HfK2H6 (space group P-62m), Rb substituting for K, 8.33% Rb / DFT-HSE06 / calculated largest energy gap near the Fermi level: 4.843 eV / calculated HOMO-LUMO energy gap ΔEHL: 4.843 eV
Hg2PCl2 (space group C2/m), Cu substituting for Hg (next to 1 Cl and 1 P), 1 in 12 / HSEsol (remark: doubtful) / calculated largest energy gap near the Fermi level: 1.470 eV
alpha-Cs2CdI4 (space group P21/m), neutral I vacancy (4-fold site), 28-atom cell / DD-r2SCANH (remark: doubtful) / calculated largest energy gap near the Fermi level: 2.697 eV
rhombohedral zinc germanate, In substituting for Zn (site 1 of 2), 1 in 12 / DFT-PBEsol / calculated largest energy gap near the Fermi level: 1.756 eV / calculated HOMO-LUMO energy gap ΔEHL: 0.000 eV; vs experiment: undoped Zn2GeO4 (R-3): band gap = 4.4 eV (powder, diffuse reflectance)
Fr2MnCl4 (space group I4/mmm) / OFR2 / calculated largest energy gap near the Fermi level: 2.886 eV / calculated HOMO-LUMO energy gap ΔEHL: 2.886 eV
Al3Ga2As4Sb (space group Imm2), neutral F interstitial defect, 30-atom cell / DFT-r2SCAN / calculated largest energy gap near the Fermi level: 0.983 eV / calculated HOMO-LUMO energy gap ΔEHL: 0.000 eV
Sn4TiS2Se8 (space group P3m1), neutral S on the Se site (site 4 of 8), 45-atom cell / r2SCAN0 / calculated largest energy gap near the Fermi level: 1.645 eV / calculated HOMO-LUMO energy gap ΔEHL: 1.645 eV
AgTiF6 (space group P-1), neutral Ag interstitial, 32-atom cell / DFT-HSE06 / calculated largest energy gap near the Fermi level: 2.654 eV / total spin magnetic moment of the cell: 3 Bohr magnetons / maximum spin magnetic moment on a single atom: 0.677 Bohr magnetons
Hg3MgTe4 (space group R3m) / HISS / calculated largest energy gap near the Fermi level: 0.763 eV / calculated HOMO-LUMO energy gap ΔEHL: 0.763 eV
TiSi6C7 (space group Imm2), Ge substituting for C (site 4 of 4), 2.86% Ge / HISS (remark: doubtful: the cell isn't fully relaxed) / calculated largest energy gap near the Fermi level: 2.110 eV / calculated HOMO-LUMO energy gap ΔEHL: 2.110 eV
Zn2CdS3 (space group Cm), neutral Zn-site vacancy (site 4 of 4), 36-atom cell / DFT-PBEsol (remark: doubtful: the moment doesn't fit the electron count, so bands are partly filled on this k-mesh) / calculated largest energy gap near the Fermi level: 1.629 eV / calculated HOMO-LUMO energy gap ΔEHL: 0.000 eV
CdMg3O4 (space group Cmmm), In substituting for Cd, 1 in 4 / r2SCAN+SOC / calculated largest energy gap near the Fermi level: 2.788 eV / calculated HOMO-LUMO energy gap ΔEHL: 0.000 eV
Ag3RbBr6 (space group P1), neutral Br-site vacancy (site 6 of 6), 30-atom cell / DFT (LDA) / calculated largest energy gap near the Fermi level: 1.505 eV / calculated HOMO-LUMO energy gap ΔEHL: 0.000 eV
ThRb2Cl2I4 (space group C2/m), neutral I-site vacancy, 36-atom cell / DFT-HSE06 / calculated largest energy gap near the Fermi level: 3.176 eV / calculated HOMO-LUMO energy gap ΔEHL: 0.974 eV / total spin magnetic moment of the cell: 1 Bohr magnetons / maximum spin magnetic moment on a single atom: 0.326 Bohr magnetons
AlIn2P3 (space group C222) / DFT-HSE06 / calculated largest energy gap near the Fermi level: 2.171 eV / calculated HOMO-LUMO energy gap ΔEHL: 2.171 eV
MgSeO4 (space group Pnma), Br substituting for O (site 3 of 3), 1 in 32 / rev-vdW-DF2 (remark: doubtful) / calculated largest energy gap near the Fermi level: 1.281 eV
HfCl2Br2 (space group P2/c), V substituting for Hf, 1 in 6 / DSH (remark: doubtful) / calculated largest energy gap near the Fermi level: 3.602 eV
Sn4CaSe5 (space group Immm) / HISS (remark: doubtful: the k-mesh, or the interpolation on it, may be too coarse) / calculated largest energy gap near the Fermi level: 0.408 eV / calculated HOMO-LUMO energy gap ΔEHL: 0.408 eV
In3Sc4N7 (space group Imm2) / AM05 / calculated largest energy gap near the Fermi level: 1.017 eV / calculated HOMO-LUMO energy gap ΔEHL: 1.017 eV
ZrS2I2 (space group P-1), neutral I-site vacancy (site 2 of 2), 30-atom cell / HSE06+D3(BJ) / calculated largest energy gap near the Fermi level: 0.994 eV / calculated HOMO-LUMO energy gap ΔEHL: 0.928 eV / total spin magnetic moment of the cell: 1 Bohr magnetons / maximum spin magnetic moment on a single atom: 0.358 Bohr magnetons
6H-Ta2Ba4O9 (space group P6_3/m), Hf substituting for Ba (site 2 of 3), 1 in 8 / DFT-PBEsol (remark: doubtful) / calculated largest energy gap near the Fermi level: 3.238 eV
CsRbLa2O4 (space group P-6m2), Ba substituting for La, 1 in 8 / DFT-PBEsol / calculated largest energy gap near the Fermi level: 3.029 eV / calculated HOMO-LUMO energy gap ΔEHL: 0.000 eV
rock-salt SrO (space group Fm-3m) / evGW0@r2SCAN / calculated largest energy gap near the Fermi level: 4.997 eV / calculated HOMO-LUMO energy gap ΔEHL: 4.997 eV; vs experiment: band gap = 5.8 eV
Sc2GeSe4 (space group I4_1/amd), Pb substituting for Ge, 1 in 4 / TPSSh / calculated largest energy gap near the Fermi level: 1.218 eV / calculated HOMO-LUMO energy gap ΔEHL: 1.218 eV